First-principles data

Calculations on elpasolite Cs₂NaScBr₆ with MS-B86bl yield a mean atomic volume of 37.6 Å³/atom.

With PET-OMat-S (machine-learned potential), we obtain for orthorhombic Sc₂AgAl intermetallic in Cmcm a mean atomic volume of 20.0 Å³/atom.

Calculations on Cd3SSe2 in P3m1 with WC yield a mean atomic volume of 26.7 Å³/atom.

Calculations on monoclinic TaWMoP₃ (tantalum tungsten molybdenum phosphide) in Cm with PET-MAD-S 1.6 (machine-learned potential) yield a mean atomic volume of 14.9 Å³/atom.

With PET-MAD-S 1.6 (machine-learned potential), we obtain for tetragonal Ti₃Ru₂Cu intermetallic in P4/mmm a mean atomic volume of 14.5 Å³/atom.

Calculations on monoclinic CaLaPd₂As₂ (calcium lanthanum palladium arsenide) in C2/m with PET-OMat-S (machine-learned potential) yield a mean atomic volume of 22.3 Å³/atom.

With r²SCAN, we obtain for tetragonal SrZrRh₂ intermetallic in P4/mmm a mean atomic volume of 20.3 Å³/atom.

Calculations on hexagonal Ti₅Ta intermetallic in P6̄2m with OFR2 yield a mean atomic volume of 17.2 Å³/atom.

With rVV10, we obtain for trigonal NiPSe in P3m1 a mean atomic volume of 17.3 Å³/atom.

Calculations on tetragonal HfCo₂Cu intermetallic in P4/mmm with PBEsol yield a mean atomic volume of 12.6 Å³/atom.

Calculations on Ti3MoIr2 in Cmmm (+1% biaxial strain in the (001) plane) with LDA yield a mean atomic volume of 14.5 Å³/atom.

Calculations on Li2CdSiSe3Te in Cm with r²SCAN yield a mean atomic volume of 25.4 Å³/atom.

With r²SCAN, we obtain for trigonal MgCdZnS₃ (magnesium cadmium zinc sulfide) in P3m1 (-2.4% equibiaxial strain in (0001)) a mean atomic volume of 21.8 Å³/atom.

Calculations on monoclinic CsLiMgO₂ (cesium lithium magnesium oxide) in C2/m with MACE-MPA-0+D3(BJ) (machine-learned potential) yield a mean atomic volume of 15.2 Å³/atom.

Calculations on rhombohedral Cd₅ZnSSe₅ in R3 (+1% equibiaxial strain in (0001)) with r²SCAN yield a mean atomic volume of 27.5 Å³/atom.

With PBEsol, we obtain for monoclinic ZnHg₃Se₄ (zinc mercury selenide) in Cm a mean atomic volume of 27.1 Å³/atom.

With PBEsol, we obtain for orthorhombic Hf₆ZnAg₅ intermetallic in Cmm2 a mean atomic volume of 18.7 Å³/atom.

With r²SCAN, we obtain for hexagonal NbSi₂C₃ in P6₃mc a mean atomic volume of 11.6 Å³/atom.

Calculations on tetragonal VRuAu₂ intermetallic in P4/mmm with SevenNet-l3i5 (machine-learned potential) yield a mean atomic volume of 15.8 Å³/atom.

With PET-MAD-S 1.6 (machine-learned potential), we obtain for monoclinic Sr₂Au₄ZnAgAl₄ in C2/m (at 0.5 GPa) a mean atomic volume of 20.7 Å³/atom.

With HSE06, we obtain for NiAl in Pmmn a mean atomic volume of 12.3 Å³/atom. In the lab, NiAl (Pm-3m) shows a volume of 11.96 Å³/atom (diffraction).

Calculations on orthorhombic MgSnPbTe₃ (magnesium tin lead telluride) in Imm2 with PBEsol yield a mean atomic volume of 30.3 Å³/atom.

Calculations on orthorhombic Y₃SbTe₂ in Immm with HSEsol yield a mean atomic volume of 28.4 Å³/atom.

With LDA, we obtain for Sc3Ru2Tl in P4/mmm a mean atomic volume of 17.5 Å³/atom.

With SevenNet-l3i5 (machine-learned potential), we obtain for tetragonal AgIn₂ intermetallic in P4/mmm a mean atomic volume of 24.4 Å³/atom. Measurements on AgIn2 (I4/mcm) find a volume of 22.17 Å³/atom (diffraction).

Calculations on tetragonal Ta₅MoSi₂ (tantalum molybdenum silicide) in P4̄m2 with r²SCAN+SOC yield a mean atomic volume of 16.2 Å³/atom.

Calculations on orthorhombic Si in Cmmm with HSE06 yield a mean atomic volume of 14.8 Å³/atom. As measured, Si (Fd-3m) has a volume of 20.02 Å³/atom (300 K, diffraction).

With PET-MAD-S 1.6 (machine-learned potential), we obtain for rhombohedral La₂PtAl₃ intermetallic in R3̄m a mean atomic volume of 20.9 Å³/atom.

With optB88-vdW, we obtain for tetragonal CoNi₂ intermetallic in I4/mmm (-1% equibiaxial strain in (001)) a mean atomic volume of 10.7 Å³/atom.

Calculations on CrB-type VB (+1.2% equibiaxial strain in (100)) with r²SCAN+D3(BJ) yield a mean atomic volume of 9.0 Å³/atom. When unstrained VB (Cmcm) is measured, the volume is 9.16 Å³/atom (295 K, diffraction).

With GFN1-xTB (tight binding), we obtain for rocksalt InAs in Fm3̄m (+1% equibiaxial strain in (001)) a mean atomic volume of 19.9 Å³/atom. Measurements on unstrained InAs (F-43m) find a volume of 27.79 Å³/atom (diffraction).

Calculations on Al4NP2Sb in P-4m2 (+1.6% biaxial strain in the (110) plane) with PBEsol yield a mean atomic volume of 19.3 Å³/atom.